Compound  Space group  experimental value  Method  Volume [Å³/atom]
Ca2MgWO6  P21/c  volume = 11.60 Å³/atom (293 K, diffraction)  DFT-HSE06  11.6
V3O7  I4/mmm  -  DFT-r2SCAN  11.6
ordered Ge0.125Si0.875  P-43m, no. 215  -  r2SCAN+rVV10  20.3
Sr3ThSe7  Imm2  -  r2SCAN+rVV10  28.9